Calculated properties

compound	symmetry	case	method	remark	electron affinity (EA) [eV]	experimental value
(001) NaGdO2 surface	No. 141	10.6 Å film	GGA-PBE	-	1.45	-
InSb	-	(110) film, about 9 Å thick, with N for the outermost Sb	HSE	-	4.99	-
(001) rock-salt NaBr surface	No. 225	9.1 Å film	HSE06@PBE	-	1.95	NaBr (Fm-3m): electron affinity = 0.4 eV (experimental parameter quoted from the review by Poole et al.)
(110) B3 AlP surface	-	17.4 Å film	GGA-PBE	-	4.52	-
In2AlN3	-	(100) film, about 10 Å thick (on the ordered crystal's own axes), with Ga for the outermost In	GGA-PBE	-	4.51	-
2H-SnS2	-	two-dimensional crystal, 1 layer	PBE+D3(BJ)	-	5.17	SnS2 (P-3m1): electron affinity = 4.16 eV (single crystal, 300 K, slight surface contamination, possible band bending, XPS and IPES)
BiSbTe3	No. 160	two-dimensional crystal, 3 layers	r2SCAN+rVV10	doubtful	4.42	-
LaYO3	R32	(10-10) surface, 3.5 Å film	r²SCAN	-	1.45	-
(11-20) LiNbS3 surface	No. 161	9.5 Å film	HSE06@PBE	-	4.65	-
(110) rock-salt AgCl surface	-	9.6 Å film	GGA-PBEsol	-	4.68	AgCl (Fm-3m): electron affinity = 3 eV
Mg5ZnO6	C2/m	(100) surface, 12.8 Å film	GGA-PBEsol	-	2.21	-
(001) pyrite-type OsS2 surface	No. 205	11.3 Å film	LDA	-	4.88	-
(11-20) PbCdTe2 surface	No. 166	6.5 Å film	GGA-PBEsol	-	4.45	-
Ge3H	-	sheet	PBE+D2	-	4.01	-
(100) α-cristobalite GeO2 surface	-	5.0 Å film	GGA-PBEsol	-	5.01	-
Hf4S3TeSe4	-	two-dimensional crystal	LDA	doubtful	5.33	-
Cd2AsPSe6	-	Se_Cd^{0} center (site 2 of 2) in a sheet, 30-atom cell	HSE06@PBE	doubtful	4.54	-
1T-PtSe2	P-3m1	sheet, 1 layer	LDA	-	4.54	-
WSSe	-	v_Se^{0} center in a sheet, under -1% of biaxial strain in its plane, 36-atom cell	HSE06@PBE	doubtful	3.51	-
(010) MgZn2O3 surface	No. 44	9.8 Å film	GGA-PBE	-	4.35	-
GeSb2SeTe3	R3m	sheet, 1 layer	HSE	doubtful	5.02	-
(0001) Gd2O3 surface	No. 167	10.1 Å film	GGA-PBEsol	-	1.16	Gd2O3 (Ia-3): electron affinity = 2.5 eV
BiNbS2Se2	Pm	sheet, 1 layer	r2SCAN+rVV10	doubtful	5.32	-
(110) chalcopyrite MgSiN2 surface	No. 122	9.8 Å film	HSE06@PBE	-	2.32	-